Simulation summary

Co2 Pd1 Si8 Ti1 (P4/mmm, no. 123) | MACE-MPA-0 (machine-learned potential) (remark: without LO-TO splitting) | ω$_{max}$(Γ): 371 cm⁻¹
BN (Fmm2), -3% uniaxial strain along [010] | DFT (LDA) (remark: without LO-TO splitting) | ω$_{max}$(Γ): 1380 cm⁻¹; vs measured: unstrained BN (hexagonal, AA' stacking, P63/mmc): highest zone-centre phonon = 1367 cm⁻¹ (infrared spectroscopy)
rock salt CsCl (Fm$\bar{3}$m, no. 225), P = 1 GPa | PBE+D3(BJ) (remark: without LO-TO splitting) | ω$_{max}$(Γ): 114 cm⁻¹; vs measured: CsCl (Pm-3m): highest zone-centre phonon = 101 cm⁻¹ (film, far-infrared transmission)
Nb1 Se2, isolated sheet | GFN1-xTB (tight binding) (remark: without LO-TO splitting) | ω$_{max}$(Γ): 283 cm⁻¹
ZrSi2C3 (P63mc) | DFT-PBE (remark: without LO-TO splitting) | ω$_{max}$(Γ): 844 cm⁻¹
O4 Si1 Ti1 (Cmmm, no. 65) | SevenNet-l3i5 (machine-learned potential) (remark: without LO-TO splitting) | ω$_{max}$(Γ): 794 cm⁻¹
zinc blende AlP (F$\bar{4}$3m, no. 216), uniaxially strained by -0.8% along [110] | DFT-PBEsol (remark: without LO-TO splitting) | ω$_{max}$(Γ): 438 cm⁻¹; vs measured: unstrained AlP (zincblende, F-43m): zone-centre TO phonon = 54.5 meV
Ca1 Se2 Sn1 (R$\bar{3}$m, no. 166) | MACE-MPA-0 (machine-learned potential) (remark: without LO-TO splitting) | ω$_{max}$(Γ): 181 cm⁻¹